Crystal & Space group & System & Functional & Remark & Result & experiment \\
\hline
CdHgZn$_{2}$Te$_{4}$ & R3m & (0001) in-plane biaxial strain of +1.5% & PBEsol & - & calculated minimum direct energy gap 0.208 eV & - \\
Li$_{2}$FeO$_{2}$ & Immm & - & PBEsol & - & volume 9.3 Å³ per atom & - \\
Hg3SeTe2 & P3m1 & - & PBEsol & doubtful & VRH shear modulus G 12.70 GPa; Hill Young's modulus E$_{H}$ 34.78 GPa; C11 64.91 GPa; C12 37.53 GPa; C13 30.33 GPa; C33 73.02 GPa & - \\
GaYN$_{2}$ & P$\bar{6}$m2 & - & PBEsol & without LO-TO splitting & top zone-centre optical mode 618 cm-1 & - \\
HgPbSTe & R3m & keeping the CdPbSTe lattice & LDA & - & lowest Γ-point phonon frequency excluding acoustic modes (imaginary reported as negative) 65.72 cm-1 & - \\
TiTa$_{2}$NbRu$_{4}$ & Cmmm & under 8 GPa & revPBE & - & calculated bandgap energy 0.00 eV & - \\
zirconium(IV) silicate & P2$_{1}$/c & - & SevenNet-l3i5 (machine-learned potential) & - & volume 10.4 Å³ per atom & ZrSiO4 (I41/amd): volume 10.94 Å³/atom (diffraction) \\
SiPdGe & P4/nmm & - & PBE & - & D(E) averaged from about 0.2 eV below to about 0.2 eV above E$_{F}$ 0.455 states/eV per atom & - \\
Ag$_{3}$Bi$_{2}$SbS$_{6}$ & P$\bar{3}$m1 & under 1.5 GPa & PBE & - & calculated bandgap energy 0.17 eV & - \\
YInAlN3 & I4mm & - & PBE & - & heat of formation -0.70 eV atom⁻¹ & - \\
lutetium disilicate & P2$_{1}$/m & - & MACE-MPA-0+D3(BJ) (machine-learned potential) & - & VRH shear modulus G 70.36 GPa; Hill Young's modulus E$_{H}$ 177.4 GPa; Poisson's ratio from the Hill-averaged bulk and shear moduli 0.261; speed of sound (longitudinal, polycrystalline) 5.825 km/s; polycrystalline transverse sound velocity 3.314 km/s; elastic-constant Debye temperature T$_{D}$ 476.3 K & Lu2Si2O7 (C2/m): Young's modulus 178 GPa \\
HfTaN$_{2}$ & P$\bar{6}$m2 & under 4 GPa & PBEsol & - & a 3.003 Å; c-axis lattice parameter 5.489 Å; density ρ 15.01 g cm⁻³; avg. NN distance r$_{NN}$ 2.198 Å; shortest Hf–neighbor distance in the first coordination shell 2.238 Å; first-shell Hf bond distance (max.) 2.238 Å & - \\
Eu$_{2}$ZnGe$_{2}$O$_{7}$ & P$\bar{4}$2$_{1}$m & - & PBE+U & - & heat of formation -2.56 eV atom⁻¹ & - \\
NaCrSe$_{2}$ & C2/m & under 3 GPa & PBE & not the ground state & volume 19.9 Å³ per atom & NaCrSe2 (R-3m) at ambient pressure: volume 20.50 Å³/atom (300 K, diffraction) \\
Ti$_{3}$VO$_{8}$ & C222 & under uniaxial strain of -3% in the [100] direction & PBEsol & doubtful & D(E) averaged from about 0.4 eV below to about 0.4 eV above E$_{F}$ 0.279 states/eV per atom; spin polarisation in the vicinity of the Fermi level 86.67 % & - \\
InGa$_{3}$P$_{4}$ & Cm & - & GW (G₀W₀@PBE) & - & calculated minimum direct energy gap 2.018 eV & - \\
WTaSe2Te2 & P-6m2 & - & r2SCAN+D3(BJ) & - & heat of formation -0.42 eV atom⁻¹ & - \\
AlBN$_{2}$ & P$\bar{4}$m2 & - & MACE-MPA-0 (machine-learned potential) & - & volume 8.1 Å³ per atom & - \\
CuCo$_{2}$MnGe$_{2}$ & P$\bar{3}$m1 & +4.5% shear, axes [1$\bar{1}$00] and [0001] & PBEsol & - & calculated bandgap energy 0.00 eV & - \\
KNa$_{2}$PS$_{4}$ & I$\bar{4}$2m & - & PBE & - & compression modulus 23 GPa & - \\
MnFeCo$_{3}$Pt$_{3}$ & Pmmm & - & LDA & doubtful & D(E) averaged from about 0.2 eV below to about 0.2 eV above E$_{F}$ 1.489 states/eV per atom & - \\
vacancy-ordered double perovskite cesium hexachlorotungstate(IV) & Fm$\bar{3}$m & - & PBE & - & compression modulus 9 GPa & - \\
lead ferrotantalate & P4/mmm & (100) in-plane biaxial strain of -1% & MACE-MPA-0 (machine-learned potential) & - & volume 13.1 Å³ per atom & - \\
MnGe2 & Fmmm & - & PBEsol & not the ground state & D(E) averaged from about 0.4 eV below to about 0.4 eV above E$_{F}$ 0.733 states/eV per atom; largest on-site spin moment 1.430 μ_B & - \\
TlScSSe & R3m & - & PBEsol & - & volume 23.6 Å³ per atom & - \\
AgPb3 & I4/mmm & -0.75% biaxial strain in the (100) plane & PET-OMat-S (machine-learned potential) & - & E$_{strained}$ − E$_{unstrained}$ 0.081 meV atom⁻¹; average in-plane normal stress (+ tensile, − compressive) -0.055 GPa & - \\
wurtzite carborundum & - & starting from the wurtzite structure & GW (G₀W₀@PBE) & - & calculated bandgap energy 3.14 eV & band gap 3.2 eV (2H) \\
SnGeO$_{4}$ & Cmmm & +1.8% shear, axes [001] and [010] & PBEsol & - & lowest Γ-point phonon frequency excluding acoustic modes (imaginary reported as negative) 116.0 cm-1 & - \\
delta′-LiAl$_{3}$ & - & - & PBEsol & - & a 4.009 Å; density ρ 2.264 g cm⁻³; avg. NN distance r$_{NN}$ 2.835 Å; shortest Li–neighbor distance in the first coordination shell 2.835 Å; first-shell Li bond distance (max.) 2.835 Å & a = 4.01 Å (δ' (L1_2), precipitate in Al-Li alloys) \\
Na$_{4}$H$_{3}$F & Pm$\bar{3}$m & under uniaxial strain of -0.5% in the [110] direction & rev-vdW-DF2 & - & calculated minimum direct energy gap 4.853 eV & - \\
Si$_{3}$C$_{2}$Ge & P3m1 & under 10 GPa & GFN1-xTB (tight binding) & - & volume 13.8 Å³ per atom & - \\
IrPt & R$\bar{3}$m & (10$\bar{1}$0) in-plane biaxial strain of +3% & LDA & - & calculated bandgap energy 0.00 eV & - \\